Calculated properties

monoclinic Sc3B5N8 (space group C2), on the lattice of Al3B5N8
functional: GGA-PBE
computed band gap E_g: 2.50 eV

hexagonal cesium magnesium chloride, +1% biaxial strain in the (0001) plane, other dimensions held
functional: r²SCAN
computed band gap E_g: 5.84 eV
experimental value: unstrained CsMgCl3 (P63/mmc): band gap 8.5 eV

Sn3Ge3N8 (space group P-6)
functional: HSE06@PBE
computed band gap E_g: 1.72 eV

LaYTi2S6 (space group Fm-3m)
functional: revPBE
computed band gap E_g: 0.00 eV

trigonal Ge5Si3 (space group P3m1)
functional: GW (G₀W₀@PBEsol)
computed band gap E_g: 0.79 eV

tetragonal Rb2ClBr (space group P4/mmm)
functional: GW (G₀W₀@PBE)
computed band gap E_g: 6.44 eV

monoclinic RbNaH2O2 (space group Pm)
functional: HSE06@PBE
computed band gap E_g: 4.34 eV

rhombohedral AlBiO3 (space group R-3)
functional: PBE+D3(BJ)
computed band gap E_g: 2.94 eV

K2TaNbO6 (space group P4/mmm)
functional: rev-vdW-DF2
computed band gap E_g: 1.41 eV
experimental value: KTa0.5Nb0.5O3 (alloy): band gap 3.6 eV

trigonal CsKBr2 (space group P-3m1)
functional: GGA-PBE
computed band gap E_g: 4.21 eV

tetragonal LiAgTe (space group P4/nmm)
functional: GGA-PBEsol
computed band gap E_g: 0.00 eV

tetragonal ZrHfO4 (space group I-4m2)
functional: PBE0
computed band gap E_g: 6.50 eV

Ni5AgSn2 (space group Amm2), at 5 GPa
functional: LDA
computed band gap E_g: 0.00 eV

rhombohedral AuScNI (space group R3m), on the lattice of AuGaNI
functional: r2SCAN+D3(BJ)
computed band gap E_g: 0.00 eV

γ-indium monoselenide (space group R3m)
functional: GLLB-SC
computed band gap E_g: 0.82 eV
experimental value: band gap 1.29 eV (γ)

tetragonal FeYAsS (space group P4/nmm), spins alternating (110) planes
functional: SCAN
computed band gap E_g: 0.00 eV

monoclinic Ga2O3 (gallium oxide) (space group C2/c), on the lattice of Ru2O3
functional: HSE06+D3(BJ)
computed band gap E_g: 3.23 eV
experimental value: Ga2O3 (phase not stated): band gap 4.8 eV (native surface oxide on Ga)

CaLuAl4Ge4 (space group P2/m)
functional: WC
computed band gap E_g: 0.00 eV

MoSSe, sheet, +2% biaxial strain in its plane
functional: optB86b-vdW
computed band gap E_g: 1.34 eV

rhombohedral ScBN2 (space group R3m)
functional: HSE06
computed band gap E_g: 3.62 eV

trigonal B3N2Sb (space group P3m1)
functional: r²SCAN
computed band gap E_g: 0.00 eV

monoclinic Cd2HgZn2S5 (space group Cm)
functional: PW91
computed band gap E_g: 1.04 eV

stannite CFTS, +4.5% uniaxial strain along [110]
functional: RPBE
computed band gap E_g: 0.00 eV
experimental value: unstrained Cu2FeSnS4 (I-42m): band gap 1.3 eV

wurtzite GaAs (space group P63mc), -1.5% biaxial strain in the (0001) plane
functional: GW (G₀W₀@PBE)
computed band gap E_g: 1.26 eV
experimental value: unstrained GaAs (sphalerite, F-43m): band gap 1.42 eV (298 K)

trigonal Al8Te4Se3S (space group P3m1)
functional: vdW-DF-cx
computed band gap E_g: 0.94 eV

monoclinic InAlN2 (space group Cm), -2.25% uniaxial strain along [010]
functional: GGA-PBE
computed band gap E_g: 1.20 eV
experimental value: Al0.5In0.5N (alloy, wurtzite, P63mc): optical gap 2.56 eV (film, sputtered on sapphire, degenerate n-type 10^20-10^21 cm-3, Burstein-Moss shifted)

trigonal Al4TeSe2S (space group P3)
functional: PBE+D3(BJ)
computed band gap E_g: 1.14 eV

tetragonal strontium molybdate, +3% uniaxial strain along [001]
functional: LDA
computed band gap E_g: 3.61 eV

cubic aluminum nitride (space group F-43m), -2% uniaxial strain along [001]
functional: PBE0+D4
computed band gap E_g: 5.12 eV
experimental value: unstrained AlN (zincblende, F-43m): band gap 5.34 eV

Ge2PBr, sheet, -2.4% biaxial strain in its plane
functional: HSE06
computed band gap E_g: 1.52 eV

tetragonal AgInSe2 (silver indium selenide) (space group I4/mcm)
functional: r²SCAN
computed band gap E_g: 0.21 eV
experimental value: AgInSe2 (chalcopyrite, I-42d): band gap 1.24 eV (300 K)

monoclinic ZrGeSi2O8 (space group C2/m)
functional: HSE06@PBE
computed band gap E_g: 5.16 eV